DFT results

monoclinic LaLuTa$_2$O$_8$ (C2) (m/n superlattice, m = 1, n = 1) was studied in GGA-PBE, where its theoretical density equals 8.548 g cm⁻³, its average nearest-neighbor distance ⟨d$_{NN}$⟩ equals 1.984 Å, its lattice parameter a equals 7.103 Å, its lattice parameter b equals 11.21 Å, its c-axis length equals 5.124 Å and its β (conventional cell) equals 130.1 °. tetragonal Co$_4$Mn$_2$TiSb (P4/mmm) (m/n superlattice, m = 1, n = 1) was studied in GGA-PBE, where its net spin moment equals 1.37 Bohr magnetons per atom. Within GGA-PBE, NiPtFe2 (P4/mmm) (4 + 4 superlattice) is found to have a theoretical density of 11.91 g cm⁻³, an average nearest-neighbor distance ⟨d$_{NN}$⟩ of 2.580 Å, a lattice parameter a of 2.654 Å, a c-axis length of 28.94 Å, a mean interatomic distance between nickel and its 12 nearest neighbouring atoms of 2.567 Å and a mean interatomic distance between platinum and its 12 nearest neighbouring atoms of 2.680 Å. Within r²SCAN, orthorhombic LaPd$_2$GaSb (Pma2) (m/n superlattice, m = 2, n = 2) is found to have a DOS within ~0.4 eV of E$_F$ of 0.500 states/eV per atom. Rb2NaAuO (P4/mmm) was studied in SevenNet-l3i5 (machine-learned potential), where its atomic volume equals 29.9 Å³/atom. gallium phosphide (GaP) was studied in r²SCAN, where its VRH shear modulus G equals 56.07 GPa, its polycrystalline Young's modulus (Hill) equals 139.4 GPa, its single-crystal elastic constant C11 equals 143.2 GPa, its single-crystal elastic constant C12 equals 64.18 GPa, its single-crystal elastic constant C44 equals 70.89 GPa and its Voigt-Reuss-Hill Poisson ratio ν$_{VRH}$ equals 0.243. As measured, it has a shear modulus of 56.5 GPa, a Young's modulus of 140 GPa, a C11 of 140.5 GPa (zinc blende, 300 K), a C12 of 62.03 GPa (zinc blende, 300 K), a C44 of 70.47 GPa (zincblende, single crystal, 300 K, n-type, 1-8e16 cm-3) and a Poisson's ratio of 0.31 (single crystal). Within r²SCAN, a 2D sheet of zirconium disulfide (ZrS$_2$) (bilayer, 180° twist, S on top of S) is found to have an ionization potential (IP) of 6.70 eV. hexagonal ordered W$_{0.5}$Mo$_{0.5}$S$_2$ (P$\bar{6}$m2) was studied in GFN1-xTB (tight binding) (remark: doubtful: it relaxed to a cell whose proportions differ from the given one's by over 8%), where its atomic volume equals 17.3 Å³/atom. Within PET-MAD-S 1.6 (machine-learned potential), trigonal silver gallium telluride (AgGaTe$_2$) (P3m1) is found to have an atomic volume of 31.4 Å³/atom. In the lab, AgGaTe2 (I-42d) shows a volume of 29.51 Å³/atom (diffraction). trigonal LaBiTe$_2$F$_2$ (P3m1) (m/n superlattice, m = 1, n = 1) was studied in GGA-PBEsol, where its formation enthalpy equals -1.79 eV/atom. A 2D sheet of zirconium monochloride (ZrCl) was studied in r²SCAN+rVV10, where its work function φ equals 3.77 eV. Sn2TeS3 (C2) was studied in GLLB-SC, where its effective mass of electrons equals 0.39 m_e. Hg4TeSSe2 (P3m1) (1 + 1 superlattice) was studied in GGA-PBEsol, where its formation enthalpy equals -0.15 eV/atom. Within WC, bcc iron (Im$\bar{3}$m) is found to have a DOS within ~0.4 eV of E$_F$ of 0.946 states/eV per atom, a spin polarisation in the vicinity of the Fermi level of 34.99 % and a maximum local spin moment of 2.109 μ_B. In experiments on it, the ordered moment is 2.2 μB (bcc, for Fe, 0 K, neutron diffraction). A 2D sheet of SnBiSbTe$_4$ (bilayer, parallel stacking, Te above subsurface Te) was studied in WC (remark: doubtful), where its ionization potential (IP) equals 4.89 eV. CoPtNi2Cu2 (P3m1) (1 + 1 superlattice) was studied in PET-OMat-S (machine-learned potential), where its VRH shear modulus G equals 77.74 GPa, its polycrystalline Young's modulus (Hill) equals 204.6 GPa, its single-crystal elastic constant C11 equals 330.5 GPa, its single-crystal elastic constant C12 equals 133.3 GPa, its single-crystal elastic constant C13 equals 109.2 GPa and its single-crystal elastic constant C33 equals 305.5 GPa. Within GGA-PBEsol, orthorhombic NaAgCl$_2$ (Pmmm) (m/n superlattice, m = 3, n = 3) is found to have a relative permittivity ε$_r$ (electronic contribution, averaged over directions) of 3.756 and a mean long-wavelength refractive index of 1.938. Within vdW-DF, palladium (Pd) is found to have a direction-averaged Drude plasma frequency of 6.507 eV and a direction-averaged ρλ of 4.802 10⁻¹⁶ Ω m². Experiment gives it a plasma energy of 5.67 eV (from infrared Drude fit, optical). L10 PtFe (P4/mmm) was studied in MS2, where its DOS within ~0.4 eV of E$_F$ equals 0.610 states/eV per atom, its spin polarisation in the vicinity of the Fermi level equals -37.07 % and its maximum local spin moment equals 3.042 μ_B. As measured, it has an ordered moment of 2.8 μB (for Fe, by neutron diffraction, on a bulk sample). Within AM05, tetragonal Li$_2$SrTaNbO$_7$ (I4mm) (m/n superlattice, m = 1, n = 1) is found to have an atomic volume of 11.9 Å³/atom. tetragonal KCuCdS$_2$ (I$\bar{4}$m2) was studied in MACE-MPA-0 (machine-learned potential), where its maximum phonon frequency at Γ (simulation cell) equals 246.2 cm-1. Within GGA-PBE, tetragonal TiNbRu$_4$Al$_2$ (P4/mmm) (m/n superlattice, m = 1, n = 1) (remark: doubtful: the average over energy may be far from the value at the Fermi level itself, and can even change the other way) is found to have a DOS within ~0.4 eV of E$_F$ of 0.383 states/eV per atom. Within LDA, a 2D sheet of MgSiS$_3$ (bilayer, parallel stacking, S above subsurface S) is found to have a DOS within ~0.2 eV of E$_F$ of 0.324 states/eV per atom. Within LDA, trigonal WVSe$_2$Te$_2$ (P3m1) is found to have a net spin moment of 0.11 Bohr magnetons per atom. Within PET-OMat-S (machine-learned potential), monoclinic Fe$_2$MnCoB$_4$ (Pm) (m/n superlattice, m = 2, n = 2) is found to have a formation enthalpy of -0.40 eV/atom. Within PET-OMAD-S (machine-learned potential), rhombohedral Cs$_2$CdPbBr$_3$Cl$_3$ (R3m) (m/n superlattice, m = 1, n = 1) is found to have an atomic volume of 34.0 Å³/atom. A sheet of PbBi2Te4 was studied in r²SCAN+rVV10, where its theoretical bandgap energy equals 1.32 eV. orthorhombic PbSnSSe (Pmm2) was studied in MACE-MPA-0 (machine-learned potential), where its VRH shear modulus G equals 13.23 GPa, its polycrystalline Young's modulus (Hill) equals 35.80 GPa, its maximum phonon frequency at Γ (simulation cell) equals 160.9 cm-1, its Voigt-Reuss-Hill Poisson ratio ν$_{VRH}$ equals 0.353, its polycrystalline longitudinal sound velocity equals 3.017 km/s and its polycrystalline transverse sound velocity equals 1.438 km/s. Within SevenNet-0 (machine-learned potential), cubic BaSrHfSnO$_6$ (F$\bar{4}$3m) (m/n superlattice, m = 1, n = 1) is found to have a formation enthalpy of -2.83 eV/atom. Within LDA, hexagonal InGaO$_3$ (P6$_3$/mmc) is found to have a harmonic mean of the directional hole effective masses of 1.596 m_e. hexagonal ordered Mo$_{0.5}$W$_{0.5}$Ru$_2$Co (P$\bar{6}$m2) (m/n superlattice, m = 1, n = 1) was studied in revPBE, where its DOS within ~0.4 eV of E$_F$ equals 1.152 states/eV per atom, its spin polarisation in the vicinity of the Fermi level equals -9.15 % and its maximum local spin moment equals 1.594 μ_B. trigonal Y$_2$Ag$_2$MgSn (P3m1) (m/n superlattice, m = 2, n = 2) was studied in r²SCAN, where its atomic volume equals 23.9 Å³/atom.